Calculated properties

SnCd3Se4 (I-42m) | HSEsol | calculated electronic band gap: 1.52 eV
InLaOTe2 (Aem2) | HSE | calculated electronic band gap: 1.11 eV
NbHf2LuO8 (I-4) | HSE | calculated electronic band gap: 4.99 eV
MgBaAsBr (P4/nmm), biaxially strained by +2% in the (110) plane | HSE | calculated electronic band gap: 1.85 eV
Cu4BaP2 (Cmmm) | r²SCAN | calculated electronic band gap: 0.00 eV
CoCN2 (P63/mmc), -1% biaxial strain in the (0001) plane | r2SCAN+rVV10 | calculated electronic band gap: 0.00 eV
CdNaCs2F6 (Fm-3m), under biaxial strain of +3.6% in the (001) plane, other dimensions fixed | rSCAN | calculated electronic band gap: 0.00 eV
Ca2LiNSe (P4/mmm) | HSE | calculated electronic band gap: 1.87 eV
Ti6Se5O (P-62m) | GGA-PBEsol | calculated electronic band gap: 0.00 eV
MoZrN2 (P312) | r2SCAN-L | calculated electronic band gap: 0.00 eV
Hf3Ba4O10 (I4/mmm), 4 GPa | HSE | calculated electronic band gap: 5.23 eV
SrLiNaSiO4 (I-4), biaxially strained by -1% in the (001) plane | evGW0@r2SCAN | calculated electronic band gap: 7.59 eV
Al2SSe2 (Imm2) | WC | calculated electronic band gap: 2.17 eV
Pt2TiO6 (P-31m), using the HfPt2O6 cell parameters | B3LYP | calculated electronic band gap: 2.40 eV
WPtCu (P4/nmm), +2% biaxial strain in the (110) plane, other dimensions held | r²SCAN | calculated electronic band gap: 0.00 eV
K2GeSnBi2 (P3m1) | HSE (remark: doubtful: the gap is so narrow that the bands may be crossed or inverted) | calculated electronic band gap: 0.14 eV
Ge5SSe2Te2 (R3m) | HSE | calculated electronic band gap: 0.37 eV
Ga3InP2As2 (Pm), using the InGa3P2Sb2 cell parameters | HSE | calculated electronic band gap: 0.40 eV
Ba2IrO4 (I4/mmm), +0.5% biaxial strain in the (110) plane | HSE | calculated electronic band gap: 0.00 eV [experiment: Ba2IrO4 (I4/mmm): band gap = 0.11 eV (film, 295 K, optical absorption edge)]
Zn2HgCd3Te6 (Cm), biaxially strained by +2% in the (100) plane | HSE | calculated electronic band gap: 1.21 eV
AlCuMo (Fmmm), using the RuCuAl cell parameters | r2SCAN+rVV10 | calculated electronic band gap: 0.00 eV
VTaHf2C4 (I4/mmm) | HSE | calculated electronic band gap: 0.00 eV
AlZn3Ni4 (I4/mmm), using the Pt4Zn3Al cell parameters | HSE | calculated electronic band gap: 0.00 eV
BeZnS2 (I-42d) | DD-r2SCANH | calculated electronic band gap: 4.62 eV